According to SevenNet-0 (machine-learned potential), SrPd₂SiAs (space group I4mm) has a volume of 19.5 A^3/atom.
According to HSE06, La5LuBi2O6 (space group Cm) has a m_e* of 1.37 m_e.
At the r2SCAN level, Ga₄AlAs₃N₂ (space group C2) (pressurized to 4 GPa) shows a lowest Γ-point phonon frequency excluding acoustic modes (imaginary reported as negative) of 110.2 cm-1.
According to AFQMC, CaSiF₆ (space group Fm-3m) has a cohesive energy per atom of 5.228 eV/atom.
According to PBEsol, CoNiGeSi (space group Pmn2₁) (constrained to the IrNiGeSi lattice) has an intrinsic resistivity at 300 K of 43.6 uOhm cm.
At the PET-OMat-S (machine-learned potential) level, V₃Fe₅ (space group R32) shows an elastic stiffness c44 of 87.67 GPa, a Poisson's ratio (Hill) of 0.291, a polycrystalline longitudinal sound velocity of 6.030 km/s, a transverse elastic wave velocity in the polycrystal of 3.275 km/s and a Debye temperature derived from elastic moduli of 477.7 K.
At the PBEsol level, Bi₂Si₂O₇ (space group C2/m) (pressurized to 12 GPa) shows a volume of 11.8 A^3/atom.
According to HSE12s, L12 CoPt₃ has a DOS within ~0.2 eV of E_F of 0.545 states/eV per atom, a near-E_F spin polarization of -10.70 % and a largest single-site spin moment (m_max) of 2.653 μB. In the lab, CoPt3 (Pm-3m) shows an ordered moment of 1.64 μB (for Co, polarized neutron diffraction).
According to BEEF-vdW, MgO (biaxial ε_∥ = +1.2%, (110) plane) has a strain-induced change in total energy of 2.834 meV atom⁻¹ and an average in-plane stress (tensile positive) of 4.174 GPa.
At the rMS-RPBEl level, AgCuO₂ (space group Pmna) shows a computed band gap E_g of 0.00 eV.
At the PET-MAD-S 1.6 (machine-learned potential) level, Zn4S3Te (space group Amm2) shows a ΔE_f of -0.85 eV/atom.
According to PET-MAD-S 1.6 (machine-learned potential), alpha-SnS (space group Pnma) (-2.25% strain applied along the [010] axis) (remark: without LO-TO splitting) has a highest phonon wavenumber at q = 0 (without LO–TO splitting) of 278 cm-1.
According to LDA, Ga3AlSb3As (space group Pm) has a computed band gap E_g of 0.00 eV.
According to WC, KCd₂InSe₄ (space group I-42m) (biaxial ε_∥ = +3%, (001) plane) (remark: doubtful: it relaxed to a cell whose proportions differ from the given one's by over 8%; without LO-TO splitting) has a highest phonon wavenumber at q = 0 (without LO–TO splitting) of 223 cm-1.
According to r2SCAN, La2ZnSi (space group Fm-3m) (on the lattice of La2AgSi) has a computed band gap E_g of 0.00 eV.
At the LDA level, LaAu₄ (space group I4/mmm) shows a DOS within ~0.4 eV of E_F of 0.381 states/eV per atom.
At the PBEsol level, La₂LuScO₆ (space group P2₁/c) (remark: without LO-TO splitting) shows a highest phonon wavenumber at q = 0 (without LO–TO splitting) of 640 cm-1.
According to PBEsol, AlSb (+1% strain applied along the [110] axis) has a computed band gap E_g of 1.07 eV. Experimentally, unstrained AlSb (F-43m) has a band gap of 1.6 eV (300 K).
At the r2SCAN level, MgYAuGa (space group F-43m) shows a unit-cell parameter a of 6.879 Å, a theoretical density of 7.753 g cm⁻³ and an average nearest-neighbor distance of 2.979 Å.
At the r2SCAN level, IrRhPt10 (space group C2/m) (+4.5% biaxial strain in the (001) plane, other dimensions held) shows a lowest Γ-point phonon frequency excluding acoustic modes (imaginary reported as negative) of 61.18 cm-1.
According to PBEsol+DMFT, CrCo3 (space group Pm-3m) has a largest persistent d-electron local moment in the paramagnet of 0.576 μB, a largest instantaneous d-shell magnetic moment of 2.115 μB and a mass enhancement m*/m of 1.581.
According to rigid-ion Morse (force field), GdCuO₂ (space group P6₃/mmc) (biaxial ε_∥ = -1%, (0001) plane) (remark: doubtful: it relaxed to a cell whose proportions differ from the given one's by over 8%) has a volume of 15.6 A^3/atom.
At the optB88-vdW level, TaPd6Sb (space group P4/mmm) shows a ΔE_f of -0.38 eV/atom.
At the PET-OMat-S (machine-learned potential) level, Ge₃Si₁₁ (space group I-4m2) shows a lowest Γ-point phonon frequency excluding acoustic modes (imaginary reported as negative) of 70.60 cm-1, a mean κ_lat (T = 300 K) of 46.81 W/m·K, a 300 K lattice thermal conductivity (LTC) transverse to the c axis of 58.21 W/m·K and an isotopically pure lattice thermal conductivity κ_pure at room temperature, averaged over x, y and z of 51.87 W/m·K.
According to TM, ZrRh₂ (space group Fd-3m) has a ΔE_f of -0.59 eV/atom.
According to PET-OMAD-S (machine-learned potential), Cs3RbNa2As2 (space group P3m1) has an elastic stiffness c44 of 9.04 GPa, a Poisson's ratio (Hill) of 0.258, a polycrystalline longitudinal sound velocity of 2.446 km/s, a transverse elastic wave velocity in the polycrystal of 1.396 km/s and a Debye temperature derived from elastic moduli of 137.7 K.
At the r2SCAN level, In₄PAs₂Sb (space group I-42m) shows a theoretical density of 5.396 g cm⁻³, an average nearest-neighbor distance of 2.621 Å, a unit-cell parameter a of 6.175 Å, a lattice parameter c of 12.30 Å and an average of the 4 shortest interatomic distances from the In site of 2.673 Å.
According to r2SCAN+rVV10, HfTiPt₂W₂ (space group Imm2) has a volume of 17.0 A^3/atom.
At the r2SCAN level, Sn₂Ge₅C (space group Cmm2) shows a lowest Γ-point phonon frequency excluding acoustic modes (imaginary reported as negative) of 68.87 cm-1.
According to HSE06, Y₃AsTe₂ (space group P-3m1) (+1.5% biaxial strain in (0001), no Poisson relaxation) (remark: without LO-TO splitting) has a highest phonon wavenumber at q = 0 (without LO–TO splitting) of 202 cm-1.
According to HSE06, SnPb₄S₂Se₃ (space group Imm2) has a ΔE_f of -0.54 eV/atom.
At the optB86b-vdW level, AgTlTe (space group P4/nmm) (remark: doubtful: it includes the strain energy of another functional's geometry) shows a ΔE_f of -0.16 eV/atom. In experiments on AgTlTe (Pnma), the formation enthalpy is -63.59 kJ/mol (298 K, EMF).